Relaxed structures from a DFT study of interstitial Au in Sb2S3 (Pnma)

They can include metastable forms and reference structures, such as a clean host or a free molecule. Learned potentials proposed many of the starting structures, and made any amorphous part.

A periodic cell (AuS36Sb24, charge -1), relaxed in r2SCAN+rVV10:
61
Lattice="0 0 -11.2231 0 -11.4668 0 -11.522 0 0" pbc="T T T"
S -7.17 -4.336 -11.094
Sb -9.556 -6.985 -10.59
Sb -5.714 -6.897 -10.514
Sb -1.856 -6.922 -10.535
S -5.729 -1.372 -10.184
S -1.929 -1.421 -10.207
S -9.645 -1.424 -10.09
S -5.679 -9.239 -9.551
S -1.879 -9.202 -9.578
S -9.559 -9.231 -9.538
Sb -3.855 -2.515 -8.919
S -11.484 -6.297 -8.792
S -7.615 -6.341 -8.781
S -3.765 -6.248 -8.763
Sb -7.578 -2.58 -8.838
Sb -0.089 -2.586 -8.796
S -7.667 -0.497 -7.418
S -3.823 -0.494 -7.413
S -0.03 -0.518 -7.406
Sb -7.569 -8.401 -7.321
Sb -11.485 -8.35 -7.316
Sb -3.765 -8.279 -7.258
S -9.575 -3.449 -6.745
S -5.713 -3.419 -6.69
S -1.953 -3.408 -6.698
S -9.52 -7.324 -6.07
S -5.698 -7.213 -6.004
S -1.838 -7.206 -5.994
Sb -1.962 -1.155 -5.683
Sb -9.59 -1.226 -5.638
Sb -5.821 -1.193 -5.617
Sb -7.671 -4.597 -4.973
Sb -0.038 -4.605 -4.883
Sb -3.818 -4.557 -4.776
S -7.638 -10.07 -4.648
S -11.504 -10.044 -4.644
S -3.82 -10.016 -4.614
S -11.451 -2.322 -3.99
S -7.705 -2.317 -4
S -3.849 -2.265 -3.901
Sb -9.575 -8.892 -3.495
Sb -5.741 -8.929 -3.368
Sb -1.894 -8.898 -3.361
S -9.619 -5.523 -3.428
S -5.767 -5.172 -3.116
S -1.859 -5.126 -3.104
S -1.859 -10.957 -1.886
S -9.518 -10.925 -1.861
S -5.726 -10.957 -1.845
Au -8.798 -4.557 -1.504
Sb -5.686 -3.172 -1.461
Sb -1.863 -3.009 -1.419
Sb -10.319 -2.258 -1.166
S -3.778 -8.052 -1.135
S -11.448 -8.038 -1.108
S -7.633 -8.033 -1.053
S -3.789 -4.275 -0.321
Sb -11.469 -10.368 -0.172
S -0.157 -4.282 -0.185
Sb -7.588 -10.304 -0.057
Sb -3.785 -10.288 -0.092

A periodic cell (AuS36Sb24, atomic moments summing to 0.6 μB), relaxed in r2SCAN+rVV10 with forces of up to 0.10 eV/Å left:
61
Lattice="0 0 -11.2231 0 -11.4668 0 -11.522 0 0" pbc="T T T"
Sb -9.537 -6.897 -10.557
Sb -5.833 -6.898 -10.579
Sb -1.919 -6.92 -10.583
S -5.918 -1.282 -10.278
S -1.927 -1.312 -10.286
S -9.553 -1.307 -10.22
S -1.924 -9.185 -9.577
S -9.621 -9.136 -9.515
S -5.753 -9.15 -9.528
Sb -3.759 -2.652 -9.227
Sb -0.089 -2.628 -9.19
Sb -7.696 -2.529 -9.09
S -3.808 -6.302 -8.758
S -0.037 -6.277 -8.751
S -7.678 -6.248 -8.765
Au -1.952 -4.527 -8.364
S -7.674 -0.581 -7.354
S -3.766 -0.637 -7.386
S -0.073 -0.63 -7.386
Sb -7.661 -8.291 -7.26
Sb -11.511 -8.295 -7.187
Sb -3.81 -8.309 -7.175
S -9.646 -3.551 -6.552
S -5.692 -3.551 -6.545
S -1.898 -3.498 -6.16
S -9.578 -7.185 -5.973
S -5.736 -7.178 -5.979
S -1.903 -7.167 -5.928
Sb -9.601 -1.25 -5.687
Sb -5.74 -1.244 -5.692
Sb -1.925 -1.067 -5.688
Sb -7.661 -4.571 -4.862
Sb -11.45 -4.623 -4.688
Sb -3.876 -4.613 -4.692
S -7.701 -10.037 -4.636
S -3.875 -9.997 -4.585
S -0.015 -9.998 -4.594
S -7.677 -2.296 -3.908
S -11.459 -2.353 -3.691
S -3.876 -2.346 -3.698
Sb -9.597 -8.927 -3.366
Sb -5.807 -8.904 -3.37
Sb -1.939 -8.897 -3.313
S -9.508 -5.219 -2.982
S -5.819 -5.207 -2.982
S -1.903 -5.254 -2.937
S -9.581 -10.931 -1.819
S -5.8 -10.905 -1.818
S -1.925 -10.926 -1.816
Sb -1.9 -3.089 -1.719
Sb -9.536 -3.115 -1.599
Sb -5.807 -3.099 -1.594
S -11.507 -8.014 -1.084
S -3.86 -8.009 -1.083
S -7.675 -7.97 -1.012
S -11.467 -4.161 -0.301
S -3.862 -4.153 -0.308
S -7.661 -4.26 -0.214
Sb -3.854 -10.259 -0.056
Sb -0.004 -10.267 -0.068
Sb -7.678 -10.325 -0.043

A periodic cell (AuS72Sb48, charge +3), relaxed in r2SCAN+rVV10:
121
Lattice="0 11.4668 -11.2231 0 -11.4668 -11.2231 -11.522 0 -11.2231" pbc="T T T"
Sb -11.383 3.137 -29.678
Sb -9.639 -1.157 -28.005
S -7.674 1.464 -27.049
S -11.507 1.564 -27.043
Sb -11.513 6.886 -26.906
S -7.736 -2.33 -26.18
Sb -9.575 2.583 -25.779
S -9.711 -5.212 -25.433
S -9.583 6.257 -25.387
S -9.582 0.518 -24.26
S -5.761 0.515 -24.257
Sb -9.62 -3.149 -24.013
Sb -5.789 -3.167 -23.947
S -11.509 -8.028 -23.531
S -11.508 3.422 -23.464
S -7.658 3.418 -23.423
S -7.758 -4.248 -22.678
S -7.695 7.187 -22.664
Sb -7.715 1.111 -22.603
S -11.517 7.229 -22.635
Sb -11.456 -10.286 -22.499
Sb -3.781 1.142 -22.485
Sb -9.285 -6.901 -21.917
Sb -9.578 4.552 -21.662
Sb -5.815 4.618 -21.663
S -9.684 -1.489 -21.264
S -5.809 -1.461 -21.315
S -1.925 -1.407 -21.337
S -9.617 10.053 -21.321
S -9.564 -9.104 -20.776
S -1.93 2.325 -20.777
S -9.616 2.272 -20.704
S -5.685 2.381 -20.554
S -11.359 -6.403 -20.143
Sb -3.86 -2.529 -20.105
S -3.858 5.32 -20.052
S -7.585 -6.269 -20.004
Sb -7.694 -2.612 -19.989
Sb -7.724 8.945 -20.049
S -3.78 -6.263 -19.919
S -11.516 5.201 -19.921
S -7.722 5.217 -19.91
Sb -3.916 3.263 -18.7
S -7.705 -0.531 -18.562
S -3.862 -0.493 -18.572
S 0.001 -0.506 -18.536
S -7.694 10.924 -18.482
Sb -7.616 -8.294 -18.434
Sb -7.717 3.161 -18.404
S -9.6 -3.474 -17.782
S -5.785 -3.428 -17.788
S -1.946 -3.417 -17.77
S -9.63 8.015 -17.73
S -5.809 7.963 -17.678
S -1.663 4.705 -17.555
S -9.516 -7.168 -17.213
S -5.744 -7.155 -17.152
S -5.784 4.249 -17.208
S -1.918 -7.161 -17.118
S -9.638 4.288 -17.12
Sb -5.79 -1.12 -16.855
Sb -9.59 -1.239 -16.761
Sb -1.946 -1.142 -16.808
Sb -5.787 10.235 -16.696
Sb -7.717 -4.527 -16.093
Sb -3.893 -4.558 -15.972
Sb -0.07 -4.535 -16.039
Sb -7.782 6.886 -15.98
S -3.851 -10.013 -15.795
S -7.673 1.44 -15.827
S -3.774 1.537 -15.818
Sb -3.992 6.79 -15.828
S -7.729 -2.265 -15.086
S -3.869 -2.285 -15.005
S -0.061 -2.287 -15.012
S -3.894 9.085 -14.935
Sb -5.774 -8.91 -14.557
Sb -9.589 2.547 -14.591
Sb -5.713 2.586 -14.639
Sb -1.921 -8.912 -14.529
Sb -1.911 2.557 -14.39
S -5.807 -5.187 -14.269
S -1.958 -5.213 -14.224
S -5.873 6.196 -14.145
S -1.924 6.212 -14.104
S -1.929 -10.954 -12.995
S -9.579 0.53 -13.019
S -1.886 0.511 -13.015
S -5.76 0.558 -13.049
Sb -5.811 -3.171 -12.754
Sb -2.038 -3.124 -12.847
Sb -1.938 8.33 -12.678
Sb -9.604 -3.132 -12.638
S -7.606 3.447 -12.303
S -3.79 3.432 -12.286
S -3.864 -8.036 -12.241
S -3.909 -4.225 -11.494
S -0.083 -4.167 -11.404
S -3.855 7.223 -11.437
Sb -7.611 1.154 -11.316
Sb -3.848 1.191 -11.255
Sb -0.007 1.197 -11.177
Sb -1.934 -6.973 -10.742
Sb -1.837 4.57 -10.482
Sb -5.595 4.607 -10.441
S -5.836 -1.381 -10.092
S -2.053 -1.398 -10.136
S -5.694 2.297 -9.545
S -1.911 2.281 -9.521
Sb -0.161 -2.607 -9.155
Sb -3.972 -2.496 -8.812
Sb -0.027 8.932 -8.846
Au -0.95 -4.807 -7.677
S -0.095 -0.714 -7.377
S -3.912 -0.5 -7.277
Sb -0.006 3.183 -7.164
Sb -3.818 3.186 -7.13
S -2.265 -3.407 -6.385
Sb -1.875 -1.063 -5.629
S -0.02 1.424 -4.563
S -0.017 -2.229 -3.737

A periodic cell (AuS72Sb48, charge +1), relaxed in r2SCAN+rVV10:
121
Lattice="0 11.4668 -11.2231 0 -11.4668 -11.2231 -11.522 0 -11.2231" pbc="T T T"
Sb -11.499 3.235 -29.669
Sb -9.6 -1.179 -28.093
S -7.687 1.445 -27.032
S -11.511 -2.328 -26.295
S -7.685 -2.278 -26.294
Sb -9.615 2.534 -25.761
S -9.589 -5.228 -25.514
S -9.616 6.258 -25.548
S -5.774 0.524 -24.302
S -9.609 0.515 -24.243
Sb -9.596 -3.201 -24.011
Sb -5.798 -3.166 -24.045
S -11.507 -8.065 -23.529
S -7.687 3.442 -23.473
S -7.673 -4.279 -22.744
Sb -3.903 1.144 -22.686
S -7.705 7.162 -22.739
Sb -11.45 -10.363 -22.629
Sb -7.71 1.196 -22.442
Sb -9.618 -6.93 -21.743
Sb -5.79 4.541 -21.732
Sb -9.608 4.564 -21.712
S -5.736 -1.455 -21.382
S -1.945 -1.515 -21.408
S -9.583 -1.444 -21.378
S -9.629 10 -21.384
S -9.598 -9.196 -20.755
S -5.791 2.28 -20.765
S -1.618 2.368 -20.824
S -9.596 2.282 -20.733
Sb -3.854 -2.73 -20.299
Sb -7.677 -2.543 -20.101
Sb -7.689 8.916 -20.124
S -7.69 -6.262 -19.98
S -3.852 -6.272 -19.957
S -11.506 -6.204 -19.961
S -7.686 5.22 -19.971
S -3.833 5.208 -19.952
Au -2.955 1.017 -19.555
S -0.023 -0.551 -18.579
S -7.69 -0.526 -18.571
S -7.697 10.948 -18.614
Sb -7.694 -8.272 -18.45
S -3.866 -0.806 -18.523
Sb -7.688 3.223 -18.419
Sb -3.901 3.282 -18.207
S -1.909 -3.505 -17.769
S -9.622 -3.432 -17.841
S -5.78 -3.434 -17.775
S -9.609 8.014 -17.836
S -5.776 8.037 -17.834
S -5.769 -7.179 -17.174
S -1.925 -7.181 -17.177
S -9.577 -7.148 -17.168
S -9.613 4.298 -17.172
S -1.893 4.343 -17.136
S -5.878 4.43 -17.09
Sb -9.682 -1.152 -16.884
Sb -5.777 10.305 -16.858
Sb -1.9 -1.258 -16.743
Sb -5.923 -1.208 -16.694
Sb -7.698 -4.584 -16.083
Sb -0.017 -4.6 -16.064
Sb -3.853 6.931 -16.081
Sb -3.861 -4.586 -16.05
Sb -7.694 6.914 -16.048
S -3.853 -9.993 -15.838
S -11.516 1.467 -15.821
S -7.649 1.465 -15.817
S -3.845 1.509 -15.819
S -0.008 1.456 -15.812
S -7.717 -2.301 -15.077
S -3.849 9.193 -15.089
S -3.855 -2.325 -15.038
Sb -5.776 -8.88 -14.609
Sb -1.916 -8.892 -14.572
Sb -9.594 2.562 -14.554
Sb -5.773 2.56 -14.496
Sb -1.906 2.555 -14.514
S -5.799 -5.232 -14.309
S -1.923 -5.237 -14.304
S -5.758 6.272 -14.311
S -1.938 6.255 -14.326
S -1.931 -10.971 -13.112
S -9.545 0.493 -13.091
S -5.74 0.512 -13.026
S -1.926 0.507 -13.033
Sb -9.629 -3.213 -12.765
Sb -5.783 -3.211 -12.783
Sb -1.927 -3.192 -12.806
Sb -1.914 8.279 -12.825
S -3.825 -7.998 -12.271
S -7.677 3.424 -12.259
S -3.834 3.426 -12.248
S -0.006 3.426 -12.246
S -3.856 7.188 -11.553
S -3.845 -4.289 -11.535
S -0.002 -4.28 -11.522
S -0.017 7.153 -11.54
Sb 0.001 1.15 -11.283
Sb -7.653 1.163 -11.255
Sb -3.828 1.158 -11.264
Sb -1.923 4.544 -10.484
Sb -5.767 4.553 -10.489
Sb -1.985 -6.78 -10.446
S -5.776 -1.452 -10.175
S -1.929 -1.443 -10.176
S -5.768 2.277 -9.515
S -1.919 2.28 -9.499
Sb -3.849 -2.538 -8.904
Sb -0.004 -2.546 -8.927
Sb -0.001 8.9 -8.871
S 0.001 5.202 -8.734
S -3.859 -0.511 -7.392
S -0.023 -0.514 -7.399
Sb -3.843 3.172 -7.209
Sb -0.004 3.184 -7.208
S -1.934 -3.428 -6.618
Sb -1.958 -1.164 -5.63
Sb -0.01 -4.551 -4.853
S -0.024 -2.286 -3.866

A periodic cell (AuS72Sb48, charge -1), relaxed in r2SCAN+rVV10:
121
Lattice="0 11.4668 -11.2231 0 -11.4668 -11.2231 -11.522 0 -11.2231" pbc="T T T"
S -11.491 -0.485 -29.795
Sb -9.497 -1.155 -28.095
Sb -11.457 -4.533 -27.271
S -11.513 1.495 -27.007
S -7.685 1.47 -27.033
S -7.651 -2.279 -26.317
Sb -9.588 2.615 -25.817
S -9.612 -5.165 -25.509
S -9.489 6.223 -25.399
S -9.582 0.615 -24.253
S -5.777 0.521 -24.236
Sb -5.741 -3.151 -24.025
Sb -9.525 -3.086 -23.984
S -11.492 -8.035 -23.493
S -7.68 3.505 -23.453
S -11.514 -4.156 -22.787
S -7.743 -4.276 -22.669
S -11.477 7.241 -22.676
S -7.6 7.185 -22.671
Sb -11.506 -10.287 -22.473
Sb -7.725 1.162 -22.47
Sb -3.863 1.182 -22.462
Sb -9.475 -6.911 -21.8
Sb -5.874 4.552 -21.786
Sb -9.637 4.607 -21.69
S -9.336 -1.258 -21.608
S -5.729 -1.383 -21.338
S -1.921 -1.412 -21.329
S -9.635 10.083 -21.341
S -9.619 -9.12 -20.682
S -9.62 2.317 -20.734
S -5.748 2.33 -20.698
S -1.919 2.282 -20.741
Sb -7.704 -2.508 -20.275
Sb -7.648 8.964 -20.297
Sb -3.835 -2.52 -20.075
S -7.655 -6.244 -19.963
S -7.697 5.219 -19.958
S -3.819 -6.241 -19.926
S -3.813 5.183 -19.938
S -7.767 -0.535 -18.567
S -3.862 -0.485 -18.568
S -7.579 10.929 -18.578
Sb -7.674 -8.271 -18.446
Sb -7.686 3.188 -18.444
Sb -3.831 3.172 -18.398
Sb -0.007 3.18 -18.409
S -5.773 -3.441 -17.788
S -1.916 -3.393 -17.829
S -9.578 8.027 -17.796
S -9.698 -3.519 -17.736
S -5.655 7.947 -17.742
S -9.593 -7.165 -17.184
S -5.755 -7.158 -17.162
S -9.603 4.308 -17.165
S -5.767 4.295 -17.18
S -1.916 -7.147 -17.14
S -1.926 4.297 -17.124
Sb -9.665 -1.222 -16.868
Sb -5.834 -1.157 -16.863
Sb -5.665 10.248 -16.884
Sb -1.908 -1.144 -16.847
Sb -7.722 -4.557 -16.038
Sb -3.898 -4.532 -16.044
Sb -7.628 6.913 -16.047
Sb -11.518 -4.608 -15.868
Sb -3.845 6.866 -15.881
S -3.836 -9.982 -15.772
S -11.52 1.489 -15.775
S -7.672 1.474 -15.808
S -3.86 1.496 -15.771
S -7.707 -2.278 -15.087
S -3.826 -2.262 -15.058
S -0.002 -2.266 -15.056
S -11.445 -2.371 -14.815
S -3.905 9.103 -14.826
Sb -5.785 2.622 -14.576
Sb -5.76 -8.915 -14.507
Sb -1.917 -8.903 -14.483
Sb -9.597 2.547 -14.496
Sb -1.921 2.621 -14.534
S -5.74 -5.166 -14.281
S -1.915 -5.195 -14.291
S -5.866 6.225 -14.182
S -1.921 6.193 -14.109
S -1.915 -10.941 -12.987
Sb -1.904 -3.077 -13.004
S -9.588 0.511 -13.014
S -5.78 0.611 -13.025
S -1.922 0.586 -13.042
Sb -9.616 -3.151 -12.798
Sb -5.833 -3.078 -12.761
Sb -1.921 8.305 -12.751
S -3.864 -8.036 -12.267
S -3.829 3.501 -12.255
S -0.003 3.503 -12.26
S -7.687 3.523 -12.216
S -3.835 -4.157 -11.566
S -3.885 7.24 -11.454
Sb -3.835 1.24 -11.267
Sb -0.009 1.24 -11.28
Sb -7.62 1.151 -11.245
Sb -1.919 -6.911 -10.509
Sb -5.716 4.612 -10.47
Sb -1.916 4.616 -10.483
S -6.057 -1.24 -10.425
S -1.903 -1.266 -10.317
S -5.739 2.319 -9.512
S -1.921 2.329 -9.532
Sb -3.667 -2.684 -9.289
Sb -0.12 -2.641 -9.268
Sb -0.002 8.946 -8.852
S -0.047 -6.266 -8.706
S -0.012 5.222 -8.703
Au -1.896 -4.487 -8.488
S -3.718 -0.623 -7.356
S -0.1 -0.615 -7.36
Sb -3.829 3.204 -7.16
Sb -0.001 3.198 -7.16
S -1.911 -3.486 -6.106
Sb -1.91 -1.035 -5.655

A periodic cell (AuS72Sb48, atomic moments summing to 0.5 μB), relaxed in r2SCAN+rVV10:
121
Lattice="0 11.4668 -11.2231 0 -11.4668 -11.2231 -11.522 0 -11.2231" pbc="T T T"
S -11.512 -0.532 -29.798
Sb -9.608 -1.231 -27.971
S -11.508 1.449 -27.005
S -7.678 1.435 -27.002
S -7.722 -2.339 -26.319
S -9.667 -5.529 -25.752
Sb -9.603 2.58 -25.799
S -9.602 6.284 -25.611
S -5.757 0.53 -24.215
S -9.568 0.576 -24.218
Au -8.68 -4.673 -23.865
Sb -5.592 -3.167 -23.911
Sb -10.248 -2.419 -23.587
S -11.504 -8.016 -23.457
S -11.515 3.433 -23.454
S -7.666 3.456 -23.431
S -11.476 7.17 -22.784
S -7.73 7.152 -22.775
Sb -11.512 -10.298 -22.492
Sb -3.813 1.192 -22.476
Sb -7.641 1.189 -22.448
S -7.06 -4.312 -22.278
Sb -9.622 -6.948 -21.707
Sb -9.599 4.553 -21.67
Sb -5.76 4.565 -21.699
S -1.866 -1.396 -21.408
S -9.606 10.038 -21.388
S -9.641 -1.452 -21.321
S -5.684 -1.347 -21.331
S -9.611 -9.203 -20.697
S -9.595 2.296 -20.675
S -5.738 2.299 -20.711
S -1.918 2.292 -20.705
Sb -3.78 -2.482 -20.109
Sb -7.71 8.935 -20.1
Sb -7.568 -2.511 -20.024
S -7.668 -6.313 -19.931
S -3.838 -6.255 -19.93
S -7.672 5.214 -19.936
S -3.831 5.226 -19.924
S -3.785 -0.465 -18.595
S -7.699 -0.426 -18.619
S -7.723 10.924 -18.557
Sb -7.674 -8.336 -18.418
Sb -7.664 3.166 -18.449
Sb -3.833 3.213 -18.388
Sb -0.014 3.182 -18.409
S -9.618 -3.378 -17.91
S -5.772 -3.362 -17.923
S -1.945 -3.421 -17.844
S -9.62 7.983 -17.804
S -5.781 8.032 -17.826
S -9.591 -7.204 -17.159
S -5.772 -7.202 -17.157
S -1.927 -7.187 -17.152
S -9.603 4.226 -17.212
S -5.755 4.299 -17.141
S -1.91 4.299 -17.132
Sb -9.622 -1.119 -16.89
Sb -1.915 -1.148 -16.863
Sb -5.75 -1.126 -16.842
Sb -5.853 10.273 -16.787
Sb -0.081 -4.594 -16.066
Sb -7.704 -4.539 -16.124
Sb -3.864 -4.548 -16.08
Sb -7.758 6.87 -16.129
Sb -3.912 6.893 -16.017
S -3.842 -10.015 -15.781
S -7.666 1.441 -15.795
S -3.841 1.456 -15.761
S -7.698 -2.258 -15.168
S -11.517 -2.267 -15.146
S -3.91 -2.269 -15.135
S -0.026 -2.344 -15.084
S -3.813 9.19 -15.11
Sb -1.918 -8.902 -14.554
Sb -5.759 -8.918 -14.51
Sb -9.602 2.519 -14.534
Sb -5.765 2.546 -14.509
Sb -1.922 2.543 -14.477
S -5.822 -5.198 -14.363
S -2.025 -5.178 -14.319
S -5.729 6.285 -14.275
S -1.886 6.287 -14.345
S -1.915 -10.924 -13.017
S -9.609 0.497 -13.009
S -5.775 0.512 -13
S -1.893 0.494 -13.007
Sb -9.602 -3.18 -12.821
Sb -5.842 -3.196 -12.798
Sb -1.822 8.317 -12.822
Sb -2.1 -3.16 -12.706
S -3.823 3.395 -12.267
S -3.835 -8.008 -12.237
S -7.704 3.422 -12.22
S -3.988 -4.323 -11.52
S -0.241 -4.257 -11.496
S -3.663 7.214 -11.525
Sb -0.01 1.158 -11.262
Sb -7.676 1.143 -11.237
Sb -3.85 1.15 -11.238
Sb -1.931 4.54 -10.479
Sb -1.929 -6.901 -10.432
Sb -5.778 4.509 -10.43
S -5.829 -1.436 -10.174
S -2.011 -1.449 -10.138
S -5.758 2.199 -9.458
S -1.935 2.272 -9.5
Sb -3.927 -2.513 -8.851
Sb 0.001 8.955 -8.9
S 0.001 -6.255 -8.701
Sb -0.148 -2.561 -8.743
S -0.024 5.206 -8.724
S -3.909 -0.493 -7.361
S -0.039 -0.462 -7.411
Sb -3.844 3.187 -7.197
Sb -0.01 3.166 -7.23
S -1.937 -3.383 -6.684
Sb -1.993 -1.13 -5.642
Sb -0.022 -4.53 -4.894
S -0.019 1.439 -4.585

A periodic cell (AuS72Sb48, charge +2, atomic moments summing to 0.7 μB), relaxed in r2SCAN+rVV10:
121
Lattice="0 11.4668 -11.2231 0 -11.4668 -11.2231 -11.522 0 -11.2231" pbc="T T T"
Sb -11.482 3.062 -29.583
Sb -9.643 -1.17 -28.033
S -7.712 1.462 -27.052
S -7.737 -2.316 -26.23
Sb -9.601 2.568 -25.76
S -9.689 -5.218 -25.479
S -9.621 6.267 -25.447
S -9.626 0.529 -24.262
S -5.798 0.51 -24.266
Sb -9.629 -3.159 -24.038
Sb -5.804 -3.154 -23.983
S -7.704 3.43 -23.48
S -7.758 -4.249 -22.711
S -7.703 7.181 -22.714
Sb -11.508 -10.303 -22.52
Sb -3.835 1.141 -22.488
Sb -7.697 1.152 -22.536
Sb -9.395 -6.916 -21.901
Sb -9.594 4.563 -21.691
Sb -5.799 4.563 -21.704
S -9.605 -1.38 -21.361
S -5.797 -1.438 -21.36
S -1.937 -1.427 -21.355
S -9.62 10.04 -21.351
S -9.598 -9.137 -20.801
S -1.951 2.267 -20.803
S -9.616 2.288 -20.726
S -5.765 2.296 -20.71
S -11.474 -6.48 -20.088
Sb -7.705 -2.551 -20.077
Sb -3.866 -2.539 -20.119
Sb -7.71 8.943 -20.084
S -7.66 -6.256 -20.004
S -3.859 5.235 -20.036
S -3.83 -6.241 -19.932
S -7.696 5.21 -19.95
S -7.695 -0.514 -18.578
S -3.871 -0.517 -18.589
S -0.011 -0.53 -18.568
Sb -7.684 -8.276 -18.46
Sb -3.857 3.235 -18.544
S -7.704 10.929 -18.526
Sb -7.7 3.174 -18.433
S -9.61 -3.452 -17.812
S -5.797 -3.441 -17.805
S -1.956 -3.441 -17.812
S -9.629 8.011 -17.771
S -5.808 7.987 -17.731
S -1.853 4.428 -17.338
S -9.613 -7.172 -17.204
S -5.794 -7.165 -17.177
S -1.936 -7.173 -17.16
S -9.616 4.283 -17.159
S -5.763 4.279 -17.199
Sb -9.586 -1.209 -16.803
Sb -1.95 -1.175 -16.831
Sb -5.785 -1.142 -16.848
Sb -5.792 10.26 -16.754
Sb -7.712 -4.525 -16.135
Sb -3.895 -4.571 -16.018
Sb -0.065 -4.566 -16.049
Sb -7.766 6.9 -16.03
Sb -3.978 6.834 -15.874
S -3.876 -10.012 -15.815
S -7.672 1.441 -15.834
S -3.82 1.497 -15.829
S -0.025 1.514 -15.817
S -7.725 -2.281 -15.095
S -0.058 -2.306 -15.05
S -3.871 -2.3 -15.049
S -3.897 9.123 -14.963
Sb -5.798 -8.926 -14.556
Sb -9.602 2.531 -14.583
Sb -5.743 2.564 -14.606
Sb -1.94 -8.932 -14.537
Sb -1.944 2.558 -14.451
S -5.812 -5.202 -14.307
S -1.962 -5.223 -14.262
S -5.863 6.217 -14.189
S -1.938 6.223 -14.161
S -1.941 -10.969 -13.027
S -9.592 0.511 -13.04
S -5.767 0.547 -13.042
S -1.923 0.526 -13.024
Sb -5.8 -3.187 -12.789
Sb -2.006 -3.158 -12.823
Sb -9.618 -3.143 -12.681
Sb -1.955 8.326 -12.725
S -3.87 -8.057 -12.275
S -0.007 -8.046 -12.321
S -7.655 3.444 -12.292
S -3.827 3.45 -12.269
S -0.018 3.443 -12.25
S -3.899 -4.253 -11.511
S -0.059 -4.194 -11.453
S -3.872 7.223 -11.482
S -0.014 7.222 -11.454
Sb -7.673 1.158 -11.3
Sb -3.875 1.198 -11.26
Sb -0.006 1.189 -11.24
Sb -1.951 -6.982 -10.677
Sb -1.879 4.57 -10.483
Sb -5.66 4.604 -10.448
S -2.02 -1.393 -10.163
S -5.832 -1.387 -10.135
S -5.747 2.307 -9.531
S -1.93 2.3 -9.506
Sb -0.071 -2.53 -9.131
Sb -3.943 -2.489 -8.853
Sb -0.028 8.914 -8.877
S -0.001 5.214 -8.719
Au -0.981 -4.778 -7.705
S -0.072 -0.621 -7.376
S -3.915 -0.484 -7.322
Sb -3.853 3.187 -7.181
Sb -0.015 3.186 -7.205
S -2.288 -3.368 -6.454
Sb -1.886 -1.049 -5.636
Sb -0.005 -4.595 -4.559
S -0.023 1.433 -4.59
S -0.031 -2.257 -3.807

A periodic cell (AuS72Sb48, charge +3), relaxed in r2SCAN+rVV10:
121
Lattice="0 11.4668 -11.2231 0 -11.4668 -11.2231 -11.522 0 -11.2231" pbc="T T T"
Sb -11.391 3.169 -29.681
Sb -9.734 -1.193 -28.075
S -11.413 1.42 -27.042
S -7.637 1.433 -26.964
S -7.726 -2.29 -26.292
Sb -9.55 2.527 -25.672
S -9.684 6.274 -25.561
S -9.625 -5.21 -25.477
S -9.572 0.509 -24.161
S -5.711 0.512 -24.213
Sb -5.79 -3.22 -23.986
Sb -9.666 -3.185 -23.917
S -11.451 -8.045 -23.45
S -7.623 3.418 -23.42
S -11.49 3.46 -23.407
S -7.695 -4.325 -22.709
S -7.801 7.094 -22.742
Sb -11.484 -10.339 -22.506
Sb -7.605 1.118 -22.49
Sb -3.777 1.161 -22.464
Sb -11.39 1.272 -22.307
Sb -9.375 -6.962 -21.742
Sb -5.613 4.547 -21.689
Sb -9.458 4.555 -21.729
S -9.588 -1.485 -21.357
S -5.731 -1.461 -21.423
S -1.942 -1.457 -21.426
S -9.667 9.987 -21.389
S -9.475 -9.26 -20.768
S -9.565 2.271 -20.698
S -5.677 2.283 -20.678
S -1.843 2.304 -20.69
Sb -7.653 -2.574 -20.15
Sb -3.854 -2.561 -20.14
Sb -7.848 8.778 -20.085
S -11.388 -6.283 -19.967
S -7.51 -6.406 -19.948
Sb -11.458 -2.473 -19.905
S -7.619 5.181 -19.943
S -3.756 5.219 -19.927
S -11.388 5.3 -19.871
S -3.772 -6.244 -19.843
S -7.644 -0.506 -18.658
S -0.077 -0.563 -18.587
S -3.838 -0.548 -18.61
Sb -3.761 3.116 -18.577
S -7.811 10.855 -18.576
Sb -11.478 3.232 -18.403
Sb -7.679 3.191 -18.4
Sb -7.618 -8.379 -18.28
S -9.758 -3.319 -18.088
S -5.771 -3.454 -17.855
S -1.965 -3.488 -17.772
S -5.831 8.004 -17.822
S -9.721 7.971 -17.746
S -9.515 -7.173 -17.159
S -5.708 4.231 -17.176
S -1.807 4.225 -17.199
S -5.743 -7.188 -17.074
S -1.857 -7.155 -17.082
S -9.497 4.333 -17.081
Sb -5.809 -1.182 -16.89
Sb -9.584 -1.104 -16.929
Sb -2 -1.207 -16.806
Sb -6.003 10.232 -16.764
Sb -3.882 -4.553 -16.124
Sb -3.951 6.901 -16.068
Sb -7.7 -4.593 -15.996
Sb -0.067 -4.593 -16.022
Sb -7.818 6.859 -16.021
S -3.778 1.494 -15.909
S -3.794 -10.007 -15.763
S -7.665 1.42 -15.83
S -11.461 1.452 -15.756
S -7.8 -2.262 -15.197
S -3.917 -2.324 -15.065
S -3.882 9.152 -15.067
S -0.082 -2.338 -14.996
Sb -5.731 2.692 -14.838
Sb -1.813 2.676 -14.806
Sb -5.692 -8.904 -14.502
Sb -1.868 -8.911 -14.496
Sb -9.554 2.567 -14.543
S -1.917 6.246 -14.356
S -2.016 -5.265 -14.298
S -5.898 -5.208 -14.325
S -5.798 6.23 -14.317
S -5.737 0.466 -13.246
S -1.814 0.495 -13.236
S -1.879 -10.964 -13.012
S -9.542 0.513 -13.001
Sb -2.002 -3.215 -12.907
Sb -1.967 8.267 -12.786
Sb -9.664 -3.211 -12.746
Sb -5.854 -3.207 -12.701
S -3.732 3.555 -12.413
S -3.778 -8.037 -12.228
S -7.543 3.389 -12.196
Sb -3.777 1.218 -12.093
S -3.95 -4.327 -11.552
S -3.847 7.126 -11.553
S -0.094 -4.236 -11.518
S -0.045 7.15 -11.519
Sb -7.693 1.131 -11.228
Sb -1.735 -6.902 -10.483
Sb -5.56 4.465 -10.384
Sb -1.728 4.655 -10.316
S -2.375 -1.283 -10.174
S -5.974 -1.66 -10.147
Au -3.826 0.535 -9.627
S -5.637 2.134 -9.348
S -1.709 2.426 -9.296
Sb -4.01 -2.704 -8.854
Sb -0.069 8.904 -8.932
S -4.003 -0.553 -7.452
S -0.094 -0.383 -7.381
Sb -3.771 3.208 -7.066
S -1.979 -3.408 -6.644
Sb -1.92 -1.204 -5.54
Sb -0.107 -4.576 -4.861
S -0.039 -2.248 -3.962
